Calculated properties

Task: estimate the DFT (PBE) result for Mn2PtPd in Pmmm (remark: not the ground state).
Answer: theoretical density 11.27 g/cc, average distance from each atom to its closest neighbor 2.712 angstrom, a 2.968 angstrom, b lattice parameter 3.438 angstrom, cell parameter along the c axis 5.940 angstrom and average distance from the Mn site to its 12 nearest neighbors 2.799 angstrom

Task: estimate the DFT (PBE) result for CoPtCu intermetallic in P3m1 (remark: not the ground state).
Answer: theoretical density 13.35 g/cc, average distance from each atom to its closest neighbor 2.568 angstrom, a 2.675 angstrom, cell parameter along the c axis 6.375 angstrom and average distance from the Pt site to its 12 nearest neighbors 2.675 angstrom

In experiments on MgSiO3 (enstatite, Pbca), the density is 3.21 g/cm³ (theoretical density).
Q: What does DFT (r2SCAN) give for MgSiO3 in Imm2?
A: The theoretical density is 3.881 g/cc, the average distance from each atom to its closest neighbor is 1.808 angstrom, the a is 2.794 angstrom, the b lattice parameter is 10.56 angstrom, the cell parameter along the c axis is 5.826 angstrom and the average distance from the Mg site to its 4 nearest neighbors is 2.023 angstrom.

In experiments on YCo2Ge2 (I4/mmm), a = 3.97, c = 10.06 Å (ThCr2Si2-type tetragonal, 300 K, powder x-ray diffraction).
Task: estimate the DFT (PBEsol) result for YCo2Ge2 (yttrium cobalt germanide) in I4/mmm.
Answer: theoretical density 7.665 g/cc, average distance from each atom to its closest neighbor 2.451 angstrom, a 3.904 angstrom, cell parameter along the c axis 10.01 angstrom and average distance from the Y site to its 16 nearest neighbors 3.108 angstrom

Task: estimate the DFT (PBE) result for Cd2SbCl in R-3m.
Answer: theoretical density 5.711 g/cc, average distance from each atom to its closest neighbor 2.985 angstrom, a 4.344 angstrom, cell parameter along the c axis 20.39 angstrom and average distance from the Sb site to its 6 nearest neighbors 2.937 angstrom

Q: What does DFT (PBEsol) give for ordered Ba0.5Ca0.5ZrO3 in Amm2?
A: The theoretical density is 5.343 g/cc, the average distance from each atom to its closest neighbor is 2.146 angstrom, the a is 4.123 angstrom, the b lattice parameter is 8.161 angstrom, the cell parameter along the c axis is 8.419 angstrom and the average distance from the Zr site to its 5 nearest neighbors is 2.067 angstrom.

Measurements on Ba2N (R-3m) find a = 4.029, c = 22.425 Å (293 K, diffraction).
Task: estimate the DFT (PBE) result for Ba2N (barium nitride) in R-3m.
Answer: theoretical density 4.473 g/cc, average distance from each atom to its closest neighbor 2.771 angstrom, a 4.039 angstrom, cell parameter along the c axis 22.76 angstrom and average distance from the Ba site to its 3 nearest neighbors 2.771 angstrom

Task: estimate the DFT (PBE) result for SnH (tin hydride) in P4_2/mmc.
Answer: theoretical density 5.791 g/cc, average distance from each atom to its closest neighbor 2.237 angstrom, a 3.936 angstrom, cell parameter along the c axis 4.432 angstrom and average distance from the Sn site to its 4 nearest neighbors 2.258 angstrom

Q: What does DFT (PBEsol) give for MnFe2CuGe2 (manganese iron copper germanide) in P3m1?
A: The theoretical density is 8.656 g/cc, the average distance from each atom to its closest neighbor is 2.389 angstrom, the a is 4.053 angstrom, the cell parameter along the c axis is 5.063 angstrom and the average distance from the Cu site to its 11 nearest neighbors is 2.556 angstrom.

Q: What does DFT (PBE) give for Ta2TiCN2 in Pm?
A: The theoretical density is 10.88 g/cc, the average distance from each atom to its closest neighbor is 2.095 angstrom, the a is 5.101 angstrom, the b lattice parameter is 2.915 angstrom, the cell parameter along the c axis is 5.270 angstrom and the β (conventional cell) is 118.9 °.

Q: What does DFT (PBEsol) give for CuCdS2 (copper cadmium sulfide) in C2/m?
A: The theoretical density is 5.385 g/cc, the average distance from each atom to its closest neighbor is 2.365 angstrom, the a is 7.212 angstrom, the b lattice parameter is 3.448 angstrom, the cell parameter along the c axis is 6.315 angstrom and the β (conventional cell) is 109.5 °.

Q: What does DFT (PBEsol) give for In3NPAs in P3m1?
A: The theoretical density is 5.651 g/cc, the average distance from each atom to its closest neighbor is 2.368 angstrom, the a is 3.981 angstrom, the cell parameter along the c axis is 9.942 angstrom and the d_avg (In site to first-shell neighbours) is 2.429 angstrom.

In experiments on CsCdCl3 (Pm-3m), a = 5.2 Å (diffraction). In experiments on CsCdCl3 (P63/mmc), the density is 3.96 g/cm³ (single crystal, measured density).
Q: What does DFT (PBEsol) give for cubic CsCdCl3?
A: The theoretical density is 4.161 g/cc, the average distance from each atom to its closest neighbor is 2.814 angstrom, the a is 5.197 angstrom and the average distance from the Cd site to its 6 nearest neighbors is 2.598 angstrom.

As measured, unstrained Cr3Ge (cubic, Pm-3n) has a density of 7.28 g/cm³.
Q: What does DFT (PBE) give for Cr3Ge (chromium germanide) in Pm-3n (biaxial ε∥ = -2%, (001) plane)?
A: The theoretical density is 8.099 g/cc, the average distance from each atom to its closest neighbor is 2.327 angstrom, the minimum first-shell coordination distance d_min of Cr is 2.236 angstrom, the distance from chromium to the furthest atom in its first coordination sphere is 2.817 angstrom and the strain component in the direction normal to (001) is 1.272 %.

Q: What does DFT (PBE) give for Hf3TaN4 (hafnium tantalum nitride) in R-3m?
A: The theoretical density is 14.00 g/cc, the average distance from each atom to its closest neighbor is 2.250 angstrom, the a is 3.194 angstrom, the cell parameter along the c axis is 31.12 angstrom and the average distance from the Ta site to its 6 nearest neighbors is 2.233 angstrom.

Q: What does DFT (PBEsol) give for ordered SrZr0.5Ti0.5O3 in P4/mcc?
A: The theoretical density is 5.338 g/cc, the average distance from each atom to its closest neighbor is 2.107 angstrom, the a is 5.603 angstrom and the cell parameter along the c axis is 8.131 angstrom.

Q: What does DFT (r2SCAN) give for Nb2Se5 (niobium selenide) in I4/mmm?
A: The theoretical density is 3.471 g/cc, the average distance from each atom to its closest neighbor is 2.445 angstrom, the a is 6.812 angstrom, the cell parameter along the c axis is 11.97 angstrom and the average distance from the Se site to its 2 nearest neighbors is 2.464 angstrom.

Q: What does DFT (PBEsol) give for AsSbSeTe2 in Cm?
A: The theoretical density is 6.351 g/cc, the average distance from each atom to its closest neighbor is 2.836 angstrom, the a is 19.62 angstrom, the b lattice parameter is 4.066 angstrom, the cell parameter along the c axis is 7.011 angstrom and the β (conventional cell) is 96.84 °.

Measurements on Nb3Si (Pm-3m) find a = 4.211 Å (cubic, Cu3Au type). Measurements on Nb3Si (Ni3P type) find a density of 7.3 g/cm³.
Q: What does DFT (PBEsol) give for L12 Nb3Si?
A: The theoretical density is 7.815 g/cc, the average distance from each atom to its closest neighbor is 2.846 angstrom, the a is 4.025 angstrom and the average distance from the Nb site to its 12 nearest neighbors is 2.846 angstrom.

Task: estimate the DFT (PBEsol) result for Al6C5 (aluminum carbide) in C2/m.
Answer: theoretical density 3.148 g/cc, average distance from each atom to its closest neighbor 2.023 angstrom, a 5.223 angstrom, b lattice parameter 8.983 angstrom, cell parameter along the c axis 5.277 angstrom and β (conventional cell) 109.0 °

Task: estimate the DFT (PBE) result for Ba2TiSnO6 in P4/mmm.
Answer: theoretical density 6.456 g/cc, average distance from each atom to its closest neighbor 2.190 angstrom, a 4.109 angstrom, cell parameter along the c axis 8.182 angstrom and average distance from the Ba site to its 12 nearest neighbors 2.902 angstrom

In experiments on TiC (cubic, Fm-3m), the density is 4.93 g/cm³ (293 K).
Task: estimate the DFT (PBE) result for zinc-blende TiC in F-43m.
Answer: theoretical density 3.762 g/cc, average distance from each atom to its closest neighbor 2.048 angstrom, a 4.729 angstrom and shortest interatomic distance involving Ti 2.048 angstrom

Task: estimate the DFT (PBEsol) result for TbSnAs in P-6m2.
Answer: theoretical density 7.990 g/cc, average distance from each atom to its closest neighbor 2.934 angstrom, a 4.745 angstrom, cell parameter along the c axis 3.757 angstrom and average distance from the Sn site to its 3 nearest neighbors 2.740 angstrom

Experimentally, AlTaO4 (alumotantite, Pbcn) has a density of 7.47 g/cm³.
Task: estimate the DFT (PBE) result for AlTaO4 (aluminum tantalum oxide) in P-1 (ordered P-1 structure with 53% unlike-atom pairs).
Answer: theoretical density 6.182 g/cc, average distance from each atom to its closest neighbor 1.861 angstrom, a 6.510 angstrom, b lattice parameter 7.466 angstrom and cell parameter along the c axis 7.565 angstrom